| crystal | symmetry | system | measured | theory | remark | result |
|---|---|---|---|---|---|---|
| WPtAl | P4/nmm, No. 129 | - | - | DFT (PBEsol) | - | density of states within about 0.4 eV of the Fermi energy 0.435 states/eV per atom |
| Ga4TeSeS2 | P3m1 | 1 + 1 superlattice | - | optPBE-vdW | doubtful: it includes the strain energy of another functional's geometry | ΔE$_{f}$ -0.55 eV atom⁻¹ |
| CaF2-type PtAl$_{2}$ | - | - | formation enthalpy -252 kJ/mol, or -0.8706 eV/atom (quoted from the de Boer and Pretorius compilations) | hybrid DFT (HSE06) | - | ΔE$_{f}$ -1.01 eV atom⁻¹ |
| LuSe | P6$_{3}$/mmc, No. 194 | - | LuSe (Fm-3m): volume 21.67 Å³/atom (diffraction) | DFT (PBEsol) | - | volume 21.5 Å³/atom |